First-principles data

| compound | space group | system | theory | remark | result | measured |
|---|---|---|---|---|---|---|
| In2Al3N5 | R3m | +2% biaxial strain in the (0001) plane | DFT-r2SCAN | - | lowest optical phonon at the zone centre (negative if imaginary) 65.21 cm⁻¹; mean electronic relative permittivity 5.468; long-wavelength refractive index (mean over directions) 2.338 | - |
| Cu3Rh2Pt | P3m1 | - | DFT (LDA) | - | density of states within about 0.2 eV of the Fermi level 1.146 states/eV per atom | - |
| MgZnS2 | P-4m2 | - | DFT-PBEsol | without LO-TO splitting | top optical phonon 350 cm-1 | - |
| AlB3N4 | P-43m | P = 8 GPa | DFT-r2SCAN | - | volume 7 Å³/atom | - |
| TaPt | Cmcm | +3% biaxial strain in the (010) plane, other dimensions held | DFT-r2SCAN | - | calculated band gap 0.0 eV | unstrained TaPt (phase not stated): band gap 0 eV (a metal, no gap) |
| Cu2In | C2/c | - | PET-OMat-S (machine-learned potential) | - | volume 15 Å³/atom | - |
| Sn2GeSiO8 | C2/m | - | DFT-r2SCAN | - | lowest optical phonon at the zone centre (negative if imaginary) 129.3 cm⁻¹; mean lattice thermal conductivity at 300 K 25.60 W/(m K); mean lattice thermal conductivity at 300 K with a single isotope of each element 26.45 W/(m K) | - |
| CaH4O2BrCl | Cm | - | MACE-MPA-0 (machine-learned potential) | doubtful | lowest optical phonon at the zone centre (negative if imaginary) 42.50 cm⁻¹ | - |
| InGa3P4 | Pm | at 6 GPa | DFT-HSE06 | without LO-TO splitting | top optical phonon 419 cm-1 | - |
| CNb2 | P-3m1 | - | BEEF-vdW | - | volume 14 Å³/atom | - |
| CaLa2Zn | P4/mmm | -1.6% biaxial strain in the (100) plane | PBEsol+D3(BJ) | - | volume 28 Å³/atom | - |
| In2GaAlAs3P | Cm | - | DFT-PBEsol | - | highest zone-centre vibration of the computed cell 347.6 cm⁻¹; energy of mixing from In2GaAlAs4 and In2GaAlP4 in the Cm structure 5.078 meV/atom | - |
| Ca2Pd2Mg | Immm | - | vdW-DF-cx | - | density of states within about 0.2 eV of the Fermi level 0.422 states/eV per atom | - |
| InGa5P4As2 | P3m1 | - | PET-OMat-S (machine-learned potential) | - | lowest optical phonon at the zone centre (negative if imaginary) 35.23 cm⁻¹ | - |
| B5AlAs2Sb4 | P3m1 | - | PBEsol+D3(BJ) | - | calculated band gap 0.0 eV | - |
| MgTa2O6 | P42/mnm | -1.6% uniaxial strain along [110] | MACE-MPA-0+D3(BJ) (machine-learned potential) | - | lowest optical phonon at the zone centre (negative if imaginary) 32.34 cm⁻¹ | - |
| Li5HBr3F | Cm | - | DFT-r2SCAN | - | density 2.550 g/cm³; mean distance to the nearest neighbour 2.111 Å; lattice constant a 12.53 Å; lattice constant b 3.563 Å; lattice constant c 8.991 Å; β of the conventional cell 107.3 ° | - |
| MgCd2S3 | P-3m1 | (0001) in-plane biaxial strain of +1.5% | DFT-PBEsol | - | static permittivity 27 | - |
| Sc4Ga3Si5 | Cm | - | DFT-r2SCAN | - | density of states within about 0.4 eV of the Fermi level 0.457 states/eV per atom | - |
| GeSi8C | R3m | - | vdW-DF3-opt2 | - | energy of formation 0.2 eV/atom | - |
| HfTiSi2S8 | I-4m2 | - | PBEsol+DMFT | - | largest lasting moment of a d shell in the paramagnet 0.000 μB; largest instantaneous moment of a d shell 1.474 μB | - |
| RbKCaH4 | I4mm | - | PET-MAD-S 1.6 (machine-learned potential) | - | volume 20 Å³/atom | - |
| NiAgIn4 | P4/mmm | P = 1.5 GPa | AM05 | - | density of states within about 0.2 eV of the Fermi level 0.366 states/eV per atom | - |
| Al5P2AsSb2 | R3m | (0001) in-plane biaxial strain of -3% | PET-OMat-S (machine-learned potential) | without LO-TO splitting | top optical phonon 433 cm-1 | - |
| Cs2AgBiBr6 | Fm-3m | - | DFT-PBEsol | - | calculated smallest direct gap 2.223 eV | Cs2AgBiBr6 (Fm-3m): smallest direct gap 2.5 eV (film, optical absorption) |
| Sr4As2BrI | R-3m | - | DFT-r2SCAN | without LO-TO splitting | top optical phonon 188 cm-1 | - |
| HfRh2Cu | P4/mmm | - | r²SCAN+SOC | - | energy of formation -0.7 eV/atom | - |
| Hf4MoPd | P4/mmm | - | DFT-r2SCAN | - | resistivity times mean free path, ρλ (along c) 16.52 10⁻¹⁶ Ω m² | - |
| LiZrNO | Pmmn | - | DFT-PBEsol | - | mean electron mass 0.67 m_e | - |
| TiAu4 | I4/m | -1.5% uniaxial strain along [100] | r²SCAN+SOC | - | calculated band gap 0.0 eV | - |
| CaTaIr | P4/nmm | - | DFT-PBEsol | - | phonon-limited resistivity at 300 K 16 μΩ cm | - |
| KTlI2 | R3m | - | DFT-PBEsol | - | static permittivity 10 | - |